Simulation summary

Sc₂HfN₃ (Immm) was studied in r²SCAN (remark: without LO-TO splitting), where its highest phonon wavenumber at q = 0 (without LO–TO splitting) equals 576 cm⁻¹. CaZnGa₂ (R-3m) was studied in LDA, where its volume equals 19 Å^3/atom. In the lab, unstrained ZrGeO4 (I41/a) shows a volume of 10.41 Å³/atom (diffraction). Within AM05, ZrGeO₄ (Cmmm) ((010) plane strained biaxially by +0.8%) is found to have a volume of 11 Å^3/atom. Ba₃MgN₂O (P4/mmm) was studied in evGW0@r2SCAN, where its computed lowest direct bandgap equals 0.783 eV. Within r²SCAN, AlB4N5 (Imm2) (at 6 GPa) is found to have an a-axis length of 2.641 Å, a unit-cell edge length b of 13.33 Å, a length of lattice vector c of 3.748 Å, a volumetric mass density of 3.530 g/cm3, a ⟨dNN⟩ of 1.584 Å and a minimum first-shell coordination distance d_min of Al of 1.775 Å. Al₇NP₆ (I-4m2) (using the Ga₇NP₆ cell parameters) was studied in PET-OMAD-S (machine-learned potential) (remark: without LO-TO splitting), where its highest phonon wavenumber at q = 0 (without LO–TO splitting) equals 524 cm⁻¹. Within r²SCAN, ZnSiN₂ (R-3m) is found to have a volume of 9 Å^3/atom. CoPdCu2N (P4/mmm) (-3% biaxial strain in the (001) plane) was studied in AM05, where its magnetization M equals 0.3 μ_B/atom. Ti₂Zn₂InGa (P-6m2) was studied in PBEsol, where its B0 equals 114 GPa. Within WC, TiCr5 (C2/m) is found to have a N(E) within ~0.2 eV of EF of 0.646 states/eV per atom. α-quartz GeO₂ (P3₁21) was studied in HSE06, where its frequency of the lowest Γ-point optical mode (negative values denote imaginary frequencies) equals 117.2 cm⁻¹. Within PBEsol, Si5Ge (P3m1) (remark: without LO-TO splitting) is found to have a highest phonon wavenumber at q = 0 (without LO–TO splitting) of 497 cm⁻¹. Within SevenNet-l3i5 (machine-learned potential), WAg₂Cu (P4/mmm) is found to have an elastic stiffness coefficient c11 of 274.5 GPa, an elastic stiffness coefficient c12 of 162.2 GPa, an elastic stiffness coefficient c13 of 142.4 GPa, an elastic stiffness coefficient c33 of 273.4 GPa and an elastic stiffness coefficient c44 of 56.08 GPa. Within PBE0-1/3, HfSSe (P3m1) (-2.4% biaxial strain in the (0001) plane) is found to have a computed lowest direct bandgap of 2.863 eV. Rh₄GaAl₃ (P4/mmm) was studied in r²SCAN, where its heat of formation equals -1.1 eV atom⁻¹. Ge3Sn3C2 (Cm) was studied in r²SCAN, where its volumetric mass density equals 6.095 g/cm3, its ⟨dNN⟩ equals 2.245 Å, its a-axis length equals 12.65 Å, its unit-cell edge length b equals 3.830 Å, its length of lattice vector c equals 6.839 Å and its β (conventional cell) equals 100.3 degrees.